Simulation summary

MS2 gives orthorhombic ordered TiSi0.5Ge0.5 [No. 47] (remark: doubtful: it includes the strain energy of another functional's geometry) an E_form of -0.49 eV atom⁻¹.

DFT (PBE) predicts that wurtzite HgSe [P63mc] has a cell volume per atom of 30.9 Å³/atom. In experiments on HgSe (F-43m), the volume is 27.98 Å³/atom (diffraction).

PBE+U predicts that monoclinic NaMnTi2F11 [No. 12] has a magnetic moment of 0.33 Bohr magnetons per atom.

SevenNet-l3i5 (machine-learned potential) predicts that laurite (RuS2) (remark: without LO-TO splitting) has an ω_max(Γ) of 381 cm^-1.

PET-OMat-S (machine-learned potential) gives tetragonal HgZn2Sn3P6 [No. 115] (ε_biax = +1.5% in the (001) plane) an E_strained − E_unstrained of 2.984 meV atom⁻¹ and an average in-plane stress (tensile positive) of 1.301 GPa.

r2SCAN meta-GGA predicts that cubic CsGeI3 [Pm-3m] has a second-order elastic constant C44 of 10.36 GPa, a Poisson's ratio from the Hill-averaged bulk and shear moduli of 0.241, a longitudinal sound speed in the polycrystalline material of 2.838 km/s, a polycrystalline transverse sound velocity of 1.658 km/s and a Debye temperature (elastic) of 157.9 K.

PET-MAD-S 1.6 (machine-learned potential) predicts that hexagonal close-packed Ir has a cell volume per atom of 14.4 Å³/atom. Measurements on Ir (Fm-3m) find a volume of 14.15 Å³/atom (diffraction).

CHGNet 0.3.0 (machine-learned potential) predicts that Cs2Ag4Cl4IBr [Pm] (-1.6% uniaxial strain along [001]) has an E_strained − E_unstrained of 0.088 meV atom⁻¹ and a σ (uniaxial, tension positive) of -0.047 GPa.

PET-OMAD-S+D3(BJ) (machine-learned potential) gives cubic perovskite CsCaF3 [No. 221] (ε_biax = +2% in the (001) plane) a cell volume per atom of 18.2 Å³/atom.

DFT (PBEsol) gives hexagonal TiB2 (-3% (11-20) biaxial strain, out-of-plane dimension fixed) a nearest-neighbor distance averaged over all atoms of 1.894 Å, a minimum first-shell coordination distance d_min of Ti of 2.288 Å and a maximum first-shell Ti–neighbour separation r_max of 2.321 Å.

DFT (PBE) predicts that HfZr6CN6 [Cm] has an electronic DOS in a window of about ±0.4 eV centered on the Fermi energy of 0.295 states/eV per atom.

GLLB-SC gives monoclinic ZrGeSi2O8 [No. 12] (ε_biax = +2.4% in the (001) plane) an electron effective mass of 0.47 m_0.

r2SCAN meta-GGA gives orthorhombic NbTiO4 [No. 65] a cell volume per atom of 11.1 Å³/atom.

r2SCAN meta-GGA predicts that rhombohedral Sr3V2O8 [No. 166] (uniaxial strain ∥ [0001]: -1.2%) has an E_strained − E_unstrained of 1.066 meV atom⁻¹ and a σ (uniaxial, tension positive) of -2.038 GPa.

DFT (PBEsol) predicts that a sheet of SnSeTe has an electronic DOS in a window of about ±0.2 eV centered on the Fermi energy of 0.401 states/eV per atom.

HSE06@PBE predicts that monoclinic CdAlGaS4 [No. 3] (uniaxial strain ∥ [100]: +2%) has a calculated direct band gap of 3.346 eV.

PBE+U predicts that triclinic MnZrSiO5 [No. 2] has a cell volume per atom of 13.4 Å³/atom.

vdW-DF-C09 gives cotunnite-type CaH2 [Pnma] (+2.25% shear strain between [001] and [100]) an E_strained − E_unstrained of 0.717 meV atom⁻¹ and a shear stress τ of 0.888 GPa.

r2SCAN meta-GGA predicts that TaNbSe5 [P1] has a density of 5.899 g/cm^3, a nearest-neighbor distance averaged over all atoms of 2.518 Å, a unit-cell parameter a of 8.991 Å, a lattice parameter b of 9.003 Å, a c-axis length of 9.258 Å and a first-shell ⟨d⟩ at the Se site of 2.617 Å.

r2SCAN+D3(BJ) predicts that Na9Sn4 [Cmcm] (+3% shear strain between [010] and [001]) has an electronic DOS in a window of about ±0.4 eV centered on the Fermi energy of 0.283 states/eV per atom.

DFT (PBE) predicts that orthorhombic Se [No. 55] (under 1 GPa) has an electronic DOS in a window of about ±0.2 eV centered on the Fermi energy of 0.488 states/eV per atom and an average Fermi velocity of 9.163 10⁵ m/s.

SCAN gives monoclinic ZrWO4 [No. 7] (remark: doubtful: it includes the strain energy of another functional's geometry) an E_form of -2.72 eV atom⁻¹.

PBE+D4 predicts that cubic CsLi2Sb [No. 225] has a cell volume per atom of 27.5 Å³/atom.

DFT (PBE) gives V2TaMoP4 [P-6m2] (-3% biaxial strain in the (0001) plane, other dimensions held) an electronic DOS in a window of about ±0.4 eV centered on the Fermi energy of 0.371 states/eV per atom and an average in-plane stress (tensile positive) of -13.20 GPa.